{"compound": "orthorhombic MgCaSr2Cl8", "space_group": "Pmmm, #47", "method": "HSEsol", "calculated energy gap [eV]": 5.76}
{"compound": "monoclinic CuIrWTi", "space_group": "Pm, #6", "method": "r2SCAN+rVV10", "mean density of states in a window of roughly ±0.2 eV centred on E_F [states/eV per atom]": 0.565}
{"compound": "triclinic VMnLi4P3O12", "space_group": "P1, #1", "method": "r2SCAN meta-GGA", "volume per atom [Å^3/atom]": 11.1}
{"compound": "orthorhombic Ag3ZnCd6Sr", "space_group": "Amm2, #38", "system": "external pressure of 2 GPa", "method": "DFT (PBEsol)", "mean density of states in a window of roughly ±0.4 eV centred on E_F [states/eV per atom]": 0.391}
{"compound": "rhombohedral Sn2NbSe3S3", "space_group": "R3, #146", "method": "HSE06+D3(BJ)", "remark": "doubtful: it includes the strain energy of another functional's geometry", "formation enthalpy [eV per atom]": -0.62}
{"compound": "TiAsS4", "space_group": "P2/m", "method": "rev-vdW-DF2", "formation enthalpy [eV per atom]": -0.77}
{"compound": "monoclinic Ga4PdCo2Ir", "space_group": "C2, #5", "method": "DFT (PBEsol)", "volume per atom [Å^3/atom]": 12.9}
{"compound": "NiGa2P3", "space_group": "Cm", "method": "AM05", "remark": "doubtful: it includes the strain energy of another functional's geometry", "formation enthalpy [eV per atom]": -0.19}
{"compound": "bcc SF6", "space_group": "Im-3m", "system": "at 6 GPa", "method": "HSE06+D3", "remark": "doubtful: the pseudopotential, basis or grid may have caused an error", "volume per atom [Å^3/atom]": 11.1, "measured": "SF6 (C2/m) at ambient pressure: volume 12.64 Å³/atom (diffraction)"}
{"compound": "monoclinic Al3Co2Fe7", "space_group": "C2/m, #12", "method": "PET-OMat-S (machine-learned potential)", "lowest zone-centre optic mode frequency (negative when imaginary) [1/cm]": 102.6}
{"compound": "C10H12As2O8S2", "space_group": "P-1", "method": "HISS", "remark": "doubtful", "hole effective mass (harmonic mean over directions) [mₑ]": 1.698}
{"compound": "tetragonal Sb4GaN4As", "space_group": "I-4m2, #119", "method": "MS0", "optical reflectivity at a wavelength of 589 nm [%]": 47.74, "n at 589 nm": 2.934, "k (589 nm)": 2.643, "n at 193 nm": 1.513, "k (193 nm)": 1.887}
{"compound": "tetragonal Au3Sr4Sb", "space_group": "I4/mmm, #139", "system": "under biaxial strain of +2% in the (001) plane, other dimensions fixed", "method": "mTASK", "mean density of states in a window of roughly ±0.2 eV centred on E_F [states/eV per atom]": 0.455}
{"compound": "triclinic C5H10N10O2", "space_group": "P-1, #2", "system": "external pressure of 0.5 GPa", "method": "DFT-LDA", "calculated lowest direct bandgap [eV]": 3.196}
{"compound": "rhombohedral Hg3CdS3Te", "space_group": "R3m, #160", "method": "Stillinger-Weber (force field)", "volume per atom [Å^3/atom]": 27.0}
{"compound": "tetragonal CdMgLi2Sb2", "space_group": "P-4m2, #115", "system": "same cell size and shape as Li2MgCdBi2", "method": "sX-LDA", "CBM effective mass [mₑ]": 0.08}
{"compound": "monoclinic Sn2ZnCdCs4", "space_group": "C2/m, #12", "method": "SG4", "calculated energy gap [eV]": 0.40}
{"compound": "triclinic BiAuS", "space_group": "P1, #1", "method": "HSE06 hybrid DFT", "calculated energy gap [eV]": 0.45}
{"compound": "tetragonal Ni8IrCoNb2", "space_group": "P-4m2, #115", "system": "-0.8% strain applied along the [100] axis", "method": "optPBE-vdW", "mean density of states in a window of roughly ±0.4 eV centred on E_F [states/eV per atom]": 1.046, "spin polarisation in the vicinity of the Fermi level [%]": -24.69, "maximum local spin moment [μB]": 1.418}
{"compound": "HfPtGe", "space_group": "Pnma", "method": "MACE-MPA-0 (machine-learned potential)", "volume per atom [Å^3/atom]": 17.0}
{"compound": "cubic Cs3SO4H", "space_group": "P-43m, #215", "method": "DFT (PBEsol)", "remark": "without LO-TO splitting", "highest-frequency Γ mode without LO–TO splitting [1/cm]": 1030}
{"compound": "NbAg2", "space_group": "Immm", "method": "vdW-DF2", "volume per atom [Å^3/atom]": 19.2}
{"compound": "orthorhombic InNiCoSb", "space_group": "Pmma, #51", "system": "under biaxial strain of +1.5% in the (100) plane", "method": "HSE06 hybrid DFT", "calculated energy gap [eV]": 0.00}
{"compound": "rhombohedral TlScS2", "space_group": "R-3m, #166", "method": "MACE-MPA-0 (machine-learned potential)", "remark": "without LO-TO splitting", "highest-frequency Γ mode without LO–TO splitting [1/cm]": 292}
{"compound": "rhombohedral C6F15P", "space_group": "R-3, #148", "system": "external pressure of 4.5 GPa", "method": "HSE06+D3", "a-axis lattice constant [Å]": 12.77, "lattice constant c [Å]": 9.869, "mass per unit volume [g cm⁻³]": 2.775, "mean nearest-neighbor separation [Å]": 1.361, "d_min(C–first shell) [Å]": 1.324, "longest C–X distance (X = first-shell neighbor) [Å]": 1.352, "measured": "C6F15P (R-3) at ambient pressure: a = 13.459, c = 10.811 Å (100 K, diffraction)"}
{"compound": "hexagonal Co7Mn", "space_group": "P-6m2, #187", "method": "HSEsol", "calculated energy gap [eV]": 0.00}
{"compound": "Ta2AlC", "space_group": "P63/mmc", "system": "at 15 GPa", "method": "PET-OMat-S (machine-learned potential)", "volume per atom [Å^3/atom]": 13.6}
{"compound": "tetragonal FeYC2", "space_group": "P4/nmm, #129", "method": "DFT (PBEsol)", "formation enthalpy [eV per atom]": -0.28}
{"compound": "tetragonal Cr2La2CSi2", "space_group": "I4/mmm, #139", "method": "HSE06 hybrid DFT", "K_0 [GPa]": 68}
{"compound": "monoclinic C8H4As2", "space_group": "P21/c, #14", "system": "external pressure of 1.5 GPa", "method": "rVV10", "mean density of states in a window of roughly ±0.4 eV centred on E_F [states/eV per atom]": 0.040}
{"compound": "tetragonal Mn2Pd5Sb", "space_group": "I4/mmm, #139", "method": "DFT-LDA", "remark": "not the ground state; doubtful: it includes the strain energy of another functional's geometry", "formation enthalpy [eV per atom]": -0.16}
{"compound": "TiPt2Al4", "space_group": "R-3m", "method": "DFT (PBEsol)", "volume per atom [Å^3/atom]": 15.6}